DFT results

Ru2Co2NiSi10 (R3m), +2% biaxial strain in the (0001) plane / r²SCAN / calculated band gap 0.0 eV
ellisite (AsS$_3$Tl$_3$) (R3m, #160) / r²SCAN / calculated band gap 1.3 eV
Cu2NF (P-4m2) / r²SCAN / calculated band gap 0.0 eV
rhombohedral Al$_4$C$_3$ (R$\bar{3}$m, #166), +3% [0001] uniaxial strain / GW (G₀W₀@PBE) / calculated band gap 2.0 eV [experimental value: unstrained Al4C3 (R-3m): band gap = 2.3 eV (single crystal, optical absorption)]
BeSO4 (I-4) / GW (G₀W₀@PBEsol) / calculated band gap 10.3 eV
BiNiO$_3$ (P4mm, #99), external pressure of 6 GPa / PBE / calculated band gap 0.0 eV [experimental value: BiNiO3 (triclinic distorted perovskite, P-1) at ambient pressure: band gap = 1.1 eV (powder, soft X-ray emission and absorption)]
cubic MoO$_3$Sr / HSE06 / calculated band gap 0.0 eV
AlAs$_4$In$_3$ (P$\bar{4}$3m, #215) / HSE06 / calculated band gap 1.1 eV
α-B$_3$BiO$_6$ (C2, #5), (100) biaxial strain, ε$_∥$ = +2.25%, ε$_⊥$ = 0 / HSE06 / calculated band gap 5.2 eV [experimental value: unstrained B3BiO6 (C2): band gap = 4.55 eV (single crystal)]
monoclinic ordered GeS0.25Se0.25Te0.5 (Pm), +3.38% shear deformation between [100] and [010] / B3LYP / calculated band gap 1.2 eV
Al$_2$PSb (R3m, #160), sheared by +2.4% between the [1$\bar{1}$00] and [11$\bar{2}$0] axes / PBE / calculated band gap 0.2 eV
rhombohedral AlBiO$_3$ (R3c, #161), (0001) biaxial strain, ε = -1.5% / HSE06@PBE / calculated band gap 4.0 eV
NaMgSb (P4/nmm) / PBEsol / calculated band gap 1.0 eV
O$_2$Sn (Fd$\bar{3}$m, #227) / HSE06@PBE / calculated band gap 3.5 eV [experimental value: O2Sn (phase not stated): band gap = 3.5 eV (before swift heavy ion irradiation)]
GePd$_4$Si (P$\bar{6}$m2, #187), at the lattice parameters of Ni$_4$GeSi / PBEsol / calculated band gap 0.0 eV
O$_6$TiY$_3$ (P$\bar{6}$2m, #189) / HSE06 / calculated band gap 0.0 eV